Calculated properties

Cr2MoSi (Ama2) by PBE → mean separation ⟨d⟩ between molybdenum and its 14 closest neighbors 2.715 angstrom
Ga₂AlAs₂Sb (112̄0) surface (P3m1), 10.3 Å film by r²SCAN → CBM depth below vacuum 4.17 eV
CuTaS3 (Pnma) by PBEsol → formation energy from the elements -0.82 eV per atom
HfVO₄ (I4̄m2) by PW91 (remark: doubtful) → electronic DOS in a window of about ±0.4 eV centered on the Fermi energy 0.448 states/eV per atom, spin polarisation of the electronic states near the Fermi level 90.60 %
MnIrB₄ (Pmm2) by PBE → Debye temperature (elastic) 650.9 K
MgSnN₂ (112̄0) surface (R3m), 10.1 Å film by r²SCAN → CBM depth below vacuum 4.60 eV
TiSe₂, Sc_Ti in a sheet, 14.3% Sc by r²SCAN → distance between the outermost atomic planes 3.116 angstrom, mean distance between the dopant and its 6 nearest neighbours 2.671 angstrom, per-atom area change ΔA/A0 1.202 %
Ga4ScAl3P8 (Fmm2) by SCAN → computed band gap 1.89 eV
Si₄GeC₃ (P4̄3m) by PET-MAD-S 1.6 (machine-learned potential) → highest zone-center phonon frequency of the computed cell 703.9 cm^-1, alloy formation enthalpy from the F4̄3m parent compounds SiGe and SiC 417.4 meV atom⁻¹
NbTiO₄ (I4̄m2) by r²SCAN → total magnetic moment per atom 0.12 μB per atom
ZnCo3Br8, sheet by PBEsol → ionization energy 5.83 eV
In₃AlO₆ (R3) by SevenNet-l3i5 (machine-learned potential) → polycrystalline shear modulus in the Voigt-Reuss-Hill approximation 71.66 GPa, Young's modulus (Voigt–Reuss–Hill average) 187.7 GPa, C11 294.1 GPa, C12 143.7 GPa, C13 99.96 GPa, C33 227.6 GPa
Si₂N₂O (Cmc2₁), Al_Si, 1 in 12 by MS2 (remark: doubtful: it includes the strain energy of another functional's geometry) → substitutional energy 1.73 eV
In₃GaSe₄, 2D form by HSE06 (remark: doubtful) → ionization energy 6.44 eV
InGaN2 (P3m1) by B3PW91 → computed band gap 1.67 eV; vs lab value: In0.5Ga0.5N (alloy, wurtzite, P63mc): band gap 1.75 eV (film, 295 K, optical absorption)
CdTeMoO6 (P-421m) by LDA → computed band gap 2.94 eV; vs lab value: band gap 3.59 eV (tetragonal)
CdO (110) surface (Fm3̄m), 5.0 Å film by PBEsol → electronic DOS in a window of about ±0.2 eV centered on the Fermi energy 0.307 states/eV per atom
Al₄SbAs₃ (P4̄3m), Se_Sb, 1 in 4 by r2SCAN+D3(BJ) (remark: doubtful: it includes the strain energy of another functional's geometry) → substitutional energy -0.45 eV
BaSrH₃NSe₆ (P6̄2c) by PET-MAD-S 1.6+D3(BJ) (machine-learned potential) → cell volume per atom 22.6 A^3/atom
SnGe₂ (P3m1), neutral Ge_Sn (site 2 of 2), 24-atom cell, Sn-rich by PBE → defect formation enthalpy ΔHf -0.06 eV
B20 AlPt (P213), neutral Al vacancy, 32-atom cell, Pt-rich by MACE-MPA-0 (machine-learned potential) → defect formation enthalpy ΔHf 0.09 eV
HfSe₂, Bi_Hf in a sheet, 1 in 12 by SevenNet-0 (machine-learned potential) → substitutional energy 3.29 eV
LaPtGe (I41md) by PBEsol → electronic DOS in a window of about ±0.2 eV centered on the Fermi energy 0.652 states/eV per atom
ilmenite CdSnO₃ (0001) surface, 20.0 Å film by PBE → ionization energy 6.28 eV
Na₃LiH₄ (Pm3̄m) by PBEsol → mass density 1.339 g/cm3, mean NN distance 2.314 angstrom, lattice parameter along the a axis 4.628 angstrom, mean separation ⟨d⟩ between sodium and its 6 closest neighbors 2.314 angstrom, mean separation ⟨d⟩ between lithium and its 6 closest neighbors 2.314 angstrom
Y₂InN₃ (Pmmm) by MACE-MPA-0 (machine-learned potential) → cell volume per atom 14.3 A^3/atom
Rb4B4Se5S7 (P1) by PBEsol → cell volume per atom 24.1 A^3/atom
Al5GaN6 (P31m), (10-10) surface, 14.1 Å film by r2SCAN+D4 → ionization energy 6.02 eV
In6SbAs2P3 (P31m), (10-10) surface, 19.5 Å film by PBEsol → ionization energy 4.79 eV
zinc-blende SnGe (110) surface, 6.6 Å film, hydrogen-capped by RPBE → CBM depth below vacuum 3.49 eV
MgSn₂O₃ (Cmc2₁), 2D form, 2 layers by PBE+D3(BJ) → computed band gap 1.16 eV
demicheleite-(I) (BiSI), (010) facet, 4.2 Å film by PBE+D3 → CBM depth below vacuum 3.80 eV; vs lab value: BiSI (Pnma): electron affinity 4.3 eV (film, nanostructure, UPS ionisation energy minus optical gap)